Computed values

Compound  Space group  Case  Theory  Remark  Result  measured
Mn2Ga3  P4/m  -  r²SCAN  -  formation energy -0.2 eV per atom  -
monoclinic WBi3O7  C2, no. 5  -  Meep, on r2SCAN+U with the gap of HSE06  -  wire-grid polarizer extinction ratio at 365 nm 7.6 dB; 365 nm transmittance as a wire-grid polarizer 84 %  -
ZnMoO4  P2/c  -  r²SCAN  -  high-frequency dielectric constant ε∞ (r2SCAN) 5.49  -
monoclinic Hg2CsBr5  P21/m, no. 11  -  r2SCAN+rVV10  -  atomic volume 34 Å³ per atom  volume = 35.19 Å³/atom (diffraction)
ZnSiAsP  Cc  temperature: 300  r²SCAN  -  κL along c at 300 K (r2SCAN-BTE) 24.13 W/(m·K)  -
rhombohedral Al2CaAs2  R-3m, no. 166  -  HSE  -  theoretical minimum direct energy gap 1.60 eV  -
hexagonal Cd6Ba2Ge3  P-62m, no. 189  -  isotropic Eliashberg theory in r2SCAN  -  isotropic Migdal–Eliashberg critical temperature 0.3 K  -
orthorhombic Ni3Co5  Cmmm, no. 65  -  r²SCAN  -  calculated density 9.18 g cm⁻³; energy above the lowest-energy combination of other phases 20 meV per atom; E_coh 4.70 eV per atom; N(EF) 0.85 per eV per atom  -
zinc-blende BeSe  -  -  r²SCAN  -  lattice contribution to the thermal conductivity at 300 K, maximized over direction (Boltzmann equation, r2SCAN functional) 100.19 W/(m·K)  -
Hf2Co  I4/mcm  (332) surface  r²SCAN  -  specific surface energy 2.2 J/m^2  -
rock-salt SrPo  -  -  HSE  -  lattice thermal conductivity along the a axis at 300 K from the Boltzmann transport equation with HSE06 5.59 W/(m·K); HSE06-BTE κl ∥ b at 300 K 5.59 W/(m·K); HSE06 lattice thermal conductivity κ_lat in the c direction at 300 K from the phonon Boltzmann equation 5.59 W/(m·K); cutoff MFP giving half of the total lattice thermal conductivity at 300 K by the BTE with the HSE06 hybrid functional 28.0 nm; mean phonon thermal conductivity κph at 300 K for isotopically pure material (Boltzmann transport, HSE06) 5.60 W/(m·K); four-phonon scattering fraction for heat-carrying phonons at 300 K (BTE, HSE06) 14.9 %  -
wulfenite (PbMoO4)  I41/a  -  r²SCAN  -  magnetization M 0.0 μB/atom  -
cubic Os6Pb4O19  I23, no. 197  -  r²SCAN  -  magnetization M 0.0 μB/atom  -
Sr2ZnGeSi2  Pmm2  -  r2SCAN+rVV10  -  calculated density 4.38 g cm⁻³; energy above the lowest-energy combination of other phases 18 meV per atom; E_coh 3.75 eV per atom; N(EF) 0.34 per eV per atom  -
LaMg4Ni  Pmma  (101) surface, no spin  r²SCAN  -  work function φ 3.2 eV  -
orthorhombic Ag8SiS6  Pna21, no. 33  -  r²SCAN  -  atomic volume 20 Å³ per atom  volume = 19.59 Å³/atom (diffraction)
ZnNb3Se6  P6322  -  r²SCAN  -  bulk elastic modulus 70 GPa  -
MgZnS2  P-4m2  -  r2SCAN+rVV10  -  magnetization M 0.0 μB/atom  -
orthorhombic Al2BiLaO6  Imm2, no. 44  -  r²SCAN  without LO-TO splitting  highest Γ-point phonon frequency 764 cm^-1  -
rhombohedral W3TaZrHf  R3m, no. 160  (10-14) facet  r²SCAN  -  specific surface energy 3.0 J/m^2  -
tetragonal AlCu2BS4  I-4, no. 82  -  ensemble Monte Carlo (on r2SCAN's valleys corrected by HSE06)  -  electron drift velocity at 100 kV/cm and 600 K 0.78 10⁷ cm/s  -
monoclinic MoBaTeO5F2  P21/c, no. 14  -  a photodiode's simulation (drift-diffusion, with HSE06's gap and AMSET on r2SCAN's bands)  -  bandwidth (BW) as a photodiode 0.29 GHz; bandwidth-efficiency product (BEP) 0.29 GHz; saturation current density J_sat 36.9 A/cm²; QE (λ = 193 nm) 100 %  -
LaCuAl6  P4/mmm  (001) surface  r²SCAN  -  specific surface energy 1.1 J/m^2  -
B6P  R-3m  -  r²SCAN  -  atomic volume 9 Å³ per atom  -